Crystal & Space group & System & Functional & V/N [Å³ per atom] & measured \\
\hline
Ni$_4$SiGe$_3$ & Pm & -0.8% (100) biaxial strain & GGA-PBEsol & 12.7 & - \\
HfZrSn$_2$S$_8$ (hafnium zirconium tin sulfide) & C2/m & uniaxial strain ∥ [010]: -0.5% & GGA-PBE & 24.2 & - \\
Ge$_3$Sn & R3m & - & GFN1-xTB (tight binding) & 26.2 & - \\
MoSeTe & Amm2 & - & rev-vdW-DF2 & 22.8 & - \\
PbRu2SnO6 & P4/mmm & at 2 GPa & SevenNet-l3i5 (machine-learned potential) & 12.5 & - \\
AuZnH$_2$ (gold zinc hydride) & P4/mmm & - & r²SCAN & 12.6 & - \\
Zr$_2$N$_2$S & P-3m1 & +1.2% (11-20) biaxial strain & PET-OMat-S+D3(BJ) (machine-learned potential) & 14.5 & unstrained Zr2N2S (P-3m1): volume = 14.43 Å³/atom (diffraction) \\
Sc$_3$V$_3$Tl$_2$C$_2$ (scandium vanadium thallium carbide) & P-4m2 & - & GGA-PBE & 16.2 & - \\